When orthorhombic lithium magnesium germanate (Pmn21) is calculated with r²SCAN, the cell volume per atom is 10.8 Å³/atom. We ran r²SCAN on CaSc2O4 (Cmcm) (no spin) and found that its cell volume per atom is 11.8 Å³/atom. Measurements on CaSc2O4 (Pnma) find a volume of 12.20 Å³/atom (diffraction). When orthorhombic Fe2Y5Te2 (Cmcm) is calculated with r²SCAN+rVV10, the cell volume per atom is 25.4 Å³/atom. Experimentally, Fe2Y5Te2 (Cmcm) has a volume of 25.20 Å³/atom (diffraction). When trigonal Rh28B12S (P3m1) (no spin) is calculated with r²SCAN, the cell volume per atom is 11.7 Å³/atom. We ran revTPSS on hexagonal Ru3Ta (P-6m2) and found that its cell volume per atom is 14.4 Å³/atom. When rhombohedral Bi3SbTe6 (R-3m) is calculated with r²SCAN+rVV10, the cell volume per atom is 34.5 Å³/atom. We ran r²SCAN on CoCu (P3m1) and found that its cell volume per atom is 11.1 Å³/atom. When tetragonal Pt6ScSb (P4/mmm) is calculated with r²SCAN+rVV10, the cell volume per atom is 16.0 Å³/atom. When orthorhombic MnZrSi (Pnma) is calculated with r²SCAN, the cell volume per atom is 16.3 Å³/atom. When cubic Zr3ScN4 (Pm-3m) is calculated with r²SCAN, the cell volume per atom is 11.9 Å³/atom. We ran r²SCAN on tetragonal Al4Fe3 (I4/mmm) and found that its cell volume per atom is 12.7 Å³/atom. When AuIr7N16 (P1) is calculated with r²SCAN, the cell volume per atom is 9.3 Å³/atom. We ran r²SCAN on orthorhombic indium molybdate and found that its cell volume per atom is 18.5 Å³/atom. We ran r²SCAN on monoclinic Nb7MnBa8O28 (Cm) and found that its cell volume per atom is 20.1 Å³/atom. When orthorhombic CdSrO2 (Pnma) is calculated with r²SCAN, the cell volume per atom is 15.1 Å³/atom. When triclinic AsTeSe2 (P1) is calculated with r²SCAN+D4, the cell volume per atom is 33.6 Å³/atom. We ran r²SCAN on double perovskite WMgLaNaO6 (C2/m) and found that its cell volume per atom is 12.0 Å³/atom. Measurements on it find a volume of 12.05 Å³/atom (diffraction). We ran r²SCAN on orthorhombic Ru2Ge3 and found that its cell volume per atom is 15.2 Å³/atom. Experimentally, it has a volume of 15.11 Å³/atom (diffraction). When In3VO7 (Cmcm) is calculated with r²SCAN, the cell volume per atom is 12.0 Å³/atom. When monoclinic Zr2HfO (C2/c) is calculated with r²SCAN, the cell volume per atom is 17.7 Å³/atom. When tetragonal CrNa2KO4 (I-42m) is calculated with r²SCAN+U, the cell volume per atom is 14.8 Å³/atom. When tetragonal AlCo4 (I4/m) is calculated with r²SCAN, the cell volume per atom is 11.3 Å³/atom. We ran r²SCAN on tetragonal RuInO4 (I41md) and found that its cell volume per atom is 11.8 Å³/atom. When cubic Ru4Sc11 (Fm-3m) is calculated with r²SCAN, the cell volume per atom is 19.8 Å³/atom.